Calculated properties

Q: What does r²SCAN give for Si on the C site (next to 6 Cr) in TaCrGaC [P-3m1, #164] (1 in 8) (remark: doubtful: the cells may be in different spin or electronic states, so their differences needn't come from the stated change)?
A: The lattice constant a is 3.081 Å, the lattice constant c is 13.12 Å, the mean distance from the doped site to its 6 nearest neighbours is 2.284 Å and the change in volume per atom is 6.831 %.

Q: What does GGA-PBEsol give for MnAu5Al [P4/mmm, #123] (remark: doubtful)?
A: The lattice constant a is 4.150 Å and the mean distance to the nearest neighbour is 2.656 Å.

Task: estimate the r²SCAN result for Sb on the Se site in lead diselenide [I4/mcm, #140] (1 in 16).
Answer: lattice constant a 6.482 Å, lattice constant c 7.899 Å, mean distance from the doped site to its nearest neighbour 2.569 Å and change in volume per atom 1.364 %

Q: What does r²SCAN give for Sr2CaMoO6 [P21/c]?
A: The lattice constant a is 5.749 Å, the lattice constant b is 5.870 Å and the lattice constant c is 9.979 Å.
Experiment gives it a = 5.762 Å (295 K, neutron powder diffraction, on the paper's own axes).

Q: What does GGA-PBEsol give for Pb on the Al site (next to 2 Al and 10 Ni) in Ni13Al3 [Amm2, #38] (1 in 6)?
A: The lattice constant a is 5.101 Å, the lattice constant b is 8.082 Å, the lattice constant c is 8.652 Å, the mean distance from the doped site to its 12 nearest neighbours is 2.619 Å and the change in volume per atom is 2.865 %.

Q: What does r²SCAN give for LaSc2Ni [P4/mmm]?
A: The lattice constant a is 3.263 Å and the lattice constant c is 8.583 Å.

Task: estimate the r²SCAN result for TaWMoSi6 [I4mm, #107].
Answer: lattice constant a 3.224 Å and lattice constant c 23.80 Å

Q: What does r²SCAN+D3(BJ) give for BaRh2F12 [P-1, #2]?
A: The lattice constant a is 4.872 Å, the lattice constant b is 4.934 Å and the lattice constant c is 8.817 Å.

Task: estimate the r²SCAN result for Sb on the P site (site 1 of 4) in In3GaP2As2 [R3m, #160] (1 in 12).
Answer: lattice constant a 4.188 Å, lattice constant c 82.31 Å, mean distance from the doped site to its 4 nearest neighbours 2.757 Å and change in volume per atom 1.387 %

Task: estimate the r²SCAN result for LN-type zinc metatitanate.
Answer: lattice constant a 5.083 Å and lattice constant c 13.75 Å
Experiment gives it a = 5.095, c = 13.718 Å (powder X-ray diffraction).

Q: What does GGA-PBEsol give for LiEuO2 [Pnma, #62]?
A: The lattice constant a is 11.29 Å, the lattice constant b is 3.431 Å, the lattice constant c is 5.307 Å, the density is 6.166 g/cm³, the mean distance to the nearest neighbour is 1.989 Å and the shortest distance between two atoms is 1.893 Å.

Q: What does r²SCAN give for Au substituting for Rh in Nb3Rh [Pm-3n] (12.5% Au)?
A: The lattice constant a is 5.157 Å, the mean distance from the doped site to its 12 nearest neighbours is 2.917 Å and the change in volume per atom is 0.569 %.